Simulation summary

Q: What does DFT (r2SCAN) give for B2 YZn in Pm-3m, #221?
A: The V/N is 22.7 Å³ per atom.
In the lab, it shows a volume of 22.56 Å³/atom (diffraction).